Computed values

With MACE-MPA-0 (machine-learned potential), we obtain for orthorhombic Ta₃Ru₂Rh₂Co₅ (Pmm2) (-1.5% biaxial strain in the (001) plane) a mean atomic volume of 13.2 Å³ per atom. With PBE, we obtain for Ni3Pd (Fm-3m) (at 2.5 GPa) a mean atomic volume of 12.0 Å³ per atom. With PBE, we obtain for delta-TiN a mean atomic volume of 9.7 Å³ per atom. As measured, it has a volume of 9.51 Å³/atom (diffraction). With PBE, we obtain for cubic K₂TaSbO₆ (Fm3̄m) a mean atomic volume of 13.0 Å³ per atom. With PBE, we obtain for Nb2CoFeS2 (Pm) a mean atomic volume of 15.0 Å³ per atom. Calculations on ZnSn3O4 (P4mm) (at 1.5 GPa) with PET-OMAD-S+D3(BJ) (machine-learned potential) yield a mean atomic volume of 15.3 Å³ per atom. With SevenNet-l3i5 (machine-learned potential), we obtain for orthorhombic CoAgSn₈ (C222) a mean atomic volume of 24.8 Å³ per atom. With MACE-MPA-0 (machine-learned potential), we obtain for zinc-blende GaN (F4̄3m) (+2.25% uniaxial strain along [001]) a mean atomic volume of 11.8 Å³ per atom. In experiments on unstrained GaN (P63mc), the volume is 11.52 Å³/atom (diffraction). With PET-OMat-S (machine-learned potential), we obtain for Al3O4 (Fd-3m) a mean atomic volume of 9.9 Å³ per atom. Calculations on CdHgSSe (Pmm2) with PET-MAD-S 1.6 (machine-learned potential) yield a mean atomic volume of 27.5 Å³ per atom. With PBEsol, we obtain for ZnAl2 (P-3m1) (remark: doubtful: the k-mesh, or the interpolation on it, may be too coarse) a mean atomic volume of 15.6 Å³ per atom. Calculations on trigonal Cd₃SnS₂Se₂ (P3m1) with PBE yield a mean atomic volume of 29.5 Å³ per atom. Calculations on tetragonal Bi₂Cd (I4/mmm) with LDA yield a mean atomic volume of 27.0 Å³ per atom. Calculations on B2 CoGa with RPBE yield a mean atomic volume of 12.4 Å³ per atom. In experiments on it, the volume is 11.98 Å³/atom (diffraction). Calculations on trigonal ordered MoSe₁.₅Te₀.₅ (P3m1) with PET-OMAD-S+D3(BJ) (machine-learned potential) yield a mean atomic volume of 19.6 Å³ per atom. With PBEsol, we obtain for monoclinic ScGa₂AlO₆ (Cm) a mean atomic volume of 10.9 Å³ per atom. Calculations on orthorhombic ordered Sc₀.₈Al₀.₂N (Immm) (+2.4% biaxial strain in the (010) plane) with PBEsol yield a mean atomic volume of 11.0 Å³ per atom. With r2SCAN, we obtain for Sr (Im-3m) a mean atomic volume of 55.6 Å³ per atom. In the lab, Sr (Fm-3m) shows a volume of 56.32 Å³/atom (diffraction). With PET-OMAD-S+D3(BJ) (machine-learned potential), we obtain for Li5BiO (F-43m) a mean atomic volume of 15.8 Å³ per atom. Calculations on cubic K₃Sb (Fm3̄m) (at 4 GPa) with PET-OMAD-S (machine-learned potential) yield a mean atomic volume of 30.3 Å³ per atom. Experiment gives K3Sb (Fm-3m) at ambient pressure a volume of 38.29 Å³/atom (diffraction). Calculations on rhombohedral CsKPtCl₃Br₃ (R3m) with PBEsol yield a mean atomic volume of 29.7 Å³ per atom. With PBE, we obtain for monoclinic SnGe₂Si₃N₈ (Pm) (+2.4% biaxial strain in the (010) plane) a mean atomic volume of 12.7 Å³ per atom. Calculations on rhombohedral GeSi₂C₂ (R3m) with LDA yield a mean atomic volume of 12.3 Å³ per atom. Calculations on orthorhombic SrPbZr₂O₆ (Amm2) with PBEsol yield a mean atomic volume of 14.0 Å³ per atom. With PBEsol, we obtain for Sn (P63/mmc) a mean atomic volume of 34.9 Å³ per atom. In the lab, Sn (I41/amd) shows a volume of 27.06 Å³/atom (298 K, diffraction). Calculations on tetragonal RbZn₄As₃ (P4/mmm) with PET-OMAD-S (machine-learned potential) yield a mean atomic volume of 21.7 Å³ per atom. When it is measured, the volume is 22.52 Å³/atom (200 K, diffraction). Calculations on monoclinic B₃AlP₄ (Cm) with GFN1-xTB (tight binding) yield a mean atomic volume of 14.3 Å³ per atom. Calculations on griceite (LiF) (+1% uniaxial strain along [001]) with PBEsol yield a mean atomic volume of 8.0 Å³ per atom. As measured, unstrained LiF (Fm-3m) has a volume of 8.17 Å³/atom (diffraction). Calculations on trigonal Ga₂NSb (P3m1) with PET-MAD-S 1.6 (machine-learned potential) yield a mean atomic volume of 18.4 Å³ per atom. With PET-OMAD-S (machine-learned potential), we obtain for trigonal LaBiAl₂O₆ (P3̄m1) (remark: doubtful: it relaxed to a cell whose proportions differ from the given one's by over 8%) a mean atomic volume of 13.0 Å³ per atom. With MACE-MPA-0 (machine-learned potential), we obtain for hcp Cu a mean atomic volume of 12.0 Å³ per atom. Measurements on Cu (Fm-3m) find a volume of 11.49 Å³/atom (180 K, diffraction). Calculations on monoclinic Pd₃Co₅Si₈ (Cm) with MACE-MPA-0 (machine-learned potential) yield a mean atomic volume of 12.8 Å³ per atom.